First-principles data

1. Rb3Pa2S5Br2 (space group I4/mmm): HSE06 sizes of the largest moments within atomic spheres (Pa) 0.47 μB
2. Ba3InAl2O8 (space group C2/m, no. 12): HSE06 sizes of the largest moments within atomic spheres (O) 0.42 μB
3. Cs2TaI6 (space group Fm-3m, no. 225): HSE06 sizes of the largest moments within atomic spheres (Ta) 0.69 μB
4. BiCrBr6 (space group C2, no. 5): HSE06 sizes of the largest moments within atomic spheres (Cr) 2.92 μB
5. BaLa4Cu4FeO13 (space group P4/m, no. 83): HSE06 sizes of the largest moments within atomic spheres (Fe) 3.92 μB, sizes of the largest moments within atomic spheres (Cu) 0.66 μB
6. LaRh2SnSb (space group P4/nmm, no. 129): HSE06 sizes of the largest moments within atomic spheres (Rh) 0.47 μB
7. Nb3WTe6Se2 (space group Imm2, no. 44): HSE06 sizes of the largest moments within atomic spheres (Nb) 0.60 μB
8. Hg2Ni2OF6 (space group Fd-3m, no. 227): HSE06 sizes of the largest moments within atomic spheres (Ni) 1.75 μB
9. strontium manganite (space group C2/m, no. 12): HSE06 sizes of the largest moments within atomic spheres (Mn) 2.57 μB; vs measured: SrMnO3 (Pm-3m): ordered moment = 2.6 μB (for Mn, 77 K, neutron diffraction)
10. Rb2FeIF6 (space group I4/mmm): HSE06 sizes of the largest moments within atomic spheres (Fe) 4.05 μB, sizes of the largest moments within atomic spheres (F) 0.11 μB
11. CsLaCuO3 (space group C2/m, no. 12): HSE06 sizes of the largest moments within atomic spheres (Cu) 0.63 μB
12. nickel(III) phosphate (space group P2_1/c, no. 14): HSE06 sizes of the largest moments within atomic spheres (Ni) 2.08 μB, sizes of the largest moments within atomic spheres (O) 0.15 μB